Simulation summary

Task: estimate the HSEsol result for Ge3Si5 (space group Pm) (-0.8% uniaxial strain along [100]).
Answer: theoretical energy band gap 0.72 eV

Experimentally, Ga2O3 (alpha (corundum, rhombohedral), R-3c) has an electron mass of 0.297 m_e (film, in the basal plane, infrared ellipsometry).
Q: What does DFT (LDA) give for α-gallia (-1.5% biaxial strain in the (0001) plane)?
A: The electron effective mass m* is 0.24 m₀.

Q: What does DFT-r2SCAN give for Al3 Ga1 In1 N5 (space group R3m, #160) (-1% biaxial strain in the (0001) plane)?
A: The hole conductivity effective mass (directional harmonic mean) is 0.719 m₀.

Task: estimate the SevenNet-0 (machine-learned potential) result for N4 Si1 Zr2 (space group R3m, #160).
Answer: ΔEf -1.18 eV atom⁻¹

Task: estimate the AM05 result for C1 Cd2 (space group Fm-3m, #225) (remark: without LO-TO splitting).
Answer: top zone-centre optical mode 164 1/cm

As measured, Ge2 S1 Se1 (alloy, Pnma) has a band gap of 1.38 eV (polarised absorption and photoreflectance).
Task: estimate the DFT-PBEsol result for Ge2 S1 Se1 (space group Pmmn, #59).
Answer: theoretical energy band gap 0.00 eV

Task: estimate the PBE+D3(BJ) result for Hf2 Nb1 S8 Zr1 (space group P-3m1, #164).
Answer: atomic volume 20.8 Å³/atom

Task: estimate the SevenNet-l3i5 (machine-learned potential) result for Cr1 Hf1 N3 Nb1 (space group P3m1, #156) (-1% uniaxial strain along [0001]).
Answer: atomic volume 10.5 Å³/atom

Q: What does DFT-PBE give for Co1 Ge2 Nd1 Pd1 (space group P4/nmm, #129)?
A: The ΔEf is -0.66 eV atom⁻¹.

Q: What does DFT-r2SCAN give for ScPO4 (space group I-4) (+1.6% biaxial strain in the (001) plane) (remark: doubtful)?
A: The hole conductivity effective mass (directional harmonic mean) is 2.041 m₀.

Q: What does PET-OMAD-S+D3(BJ) (machine-learned potential) give for a two-dimensional structure of Sb3 Sc1 Se2 Te4 (+4.8% uniaxial strain in its plane, at right angles to a shortest lattice vector)?
A: The energy relative to the unstrained structure is 9.108 meV/atom and the uniaxial membrane stress (negative in compression) is 2.054 N/m.

Task: estimate the PET-OMat-S (machine-learned potential) result for PdNi2 (space group Immm).
Answer: atomic volume 12.4 Å³/atom